Simulation summary

compound; space group; system; theory; remark; result; observed
orthorhombic MgInSi; Cmcm; -; r²SCAN; -; volume 22.1 Å³/atom; -
orthorhombic MnInO(AsO4); Pnnm; -; r2SCAN+U+rVV10; -; "ρ_calc 4.58 g cm⁻³; energy relative to competing phases 71 meV/atom"; -
triclinic Be4Ni3Al5O16; P1; (10-3) face; r²SCAN; may be polar; surface energy σ 2.02 J/m²; -
monoclinic Y4MnFe2AlO12; P2_1/c; -; r²SCAN; -; K_0 191 GPa; -
triclinic NaAgNb4Br4F24; P-1; -; HSE; -; calculated minimum direct band gap 0.98 eV; -
monoclinic Sr2IrSiSe6; P2_1; -; r²SCAN; -; "ρ_calc 5.36 g cm⁻³; energy relative to competing phases 62 meV/atom; cohesive energy 4.25 eV/atom"; -
orthorhombic LaCo4Ru; Cmmm; (100) face; r²SCAN; -; surface energy σ 1.81 J/m²; -
triclinic Al2WO5; P-1; -; r²SCAN; -; "ρ_calc 6.36 g cm⁻³; energy relative to competing phases 97 meV/atom; cohesive energy 6.44 eV/atom"; -
La2MoO6; P21/c; -; r²SCAN; -; volume 12.7 Å³/atom; La2MoO6 (I-42m): volume 14.85 Å³/atom (diffraction)
monoclinic Y2TaPdS6; P2_1/c; -; r2SCAN+rVV10; -; volume 19.6 Å³/atom; -
TiCo2As; Fm-3m; (111) surface; r²SCAN; -; surface energy σ 1.24 J/m²; -
monoclinic PtInSi2; P2/m; -; r²SCAN; -; volume 19.5 Å³/atom; -
monoclinic Ti2TcO6; P2/m; -; HSE; -; calculated bandgap energy 2.23 eV; -
NaWN2; P63/mmc; -; r²SCAN; the magnetic order is undecided; net magnetization 0.13 μB/atom; -
cubic ordered Hg0.25Cd0.75Te; P-43m; -; r2SCAN+rVV10; -; volume 34.6 Å³/atom; -
YRu3P4; P21/m; no spin; r2SCAN+rVV10; -; ΔE_f -0.77 eV/atom; -